DFT results

formula & space group & case & functional & V/N [Å^3/atom] & lab value \\
\hline
VAl & #65 & - & r2SCAN & 14.5 & - \\
matlockite-type SrBrF & - & - & HSEsol & 21.2 & - \\
TmCrO3 & #62 & - & r²SCAN+U & 10.6 & - \\
Mn2Co3Sb2 & #160 & - & r2SCAN & 14.5 & - \\
Ti4VN5 & #139 & non-spin-polarized & r2SCAN & 9.3 & - \\
Rb2Ag2F9 & #8 & - & r2SCAN & 18.0 & - \\
simple cubic Ge & Pm-3m & - & PBE & 19.9 & Ge (Fd-3m): volume = 22.64 Å³/atom (298 K, diffraction) \\
AcFe2P2 & #139 & - & r2SCAN & 17.9 & - \\
NiTa2Se3S2 & Cmcm & - & r²SCAN+rVV10 & 21.1 & - \\
CaMnF6 & #148 & - & r2SCAN & 13.8 & - \\
Ba2Hg7Te8 & P422 & - & r2SCAN & 34.4 & - \\
TaNbC & #156 & - & rev-vdW-DF2 & 13.9 & - \\
Zr4Zn3Ga11 & Pmmm & - & PBE & 17.5 & - \\
Ca4CoO5 & #166 & - & r²SCAN+U+rVV10 & 12.7 & - \\
LuAG (Lu3Al5O12) & - & - & HSE06 & 10.6 & - \\
matlockite-type BaClF & P4/nmm & - & r2SCAN & 23.4 & volume = 23.56 Å³/atom (diffraction) \\
HfCoGa & #62 & - & PBE & 15.4 & - \\
La2MnAlO6 & #12 & - & r²SCAN+U & 11.6 & - \\
Nb2Tl13In2S3 & #187 & - & r2SCAN & 26.4 & - \\
TmTaO4 & P2/c & - & HSE06 & 11.9 & - \\
AgIrF7 & #74 & - & r2SCAN & 16.6 & AgIrF7 (Pnma): volume = 15.35 Å³/atom (diffraction) \\
MgMn4CoNi4 & Amm2 & - & r2SCAN & 12.4 & - \\
Cs4Rb3Ni2F11 & #107 & - & r²SCAN+U & 19.9 & - \\
Y2NH3 & I-42d & - & r2SCAN & 12.8 & - \\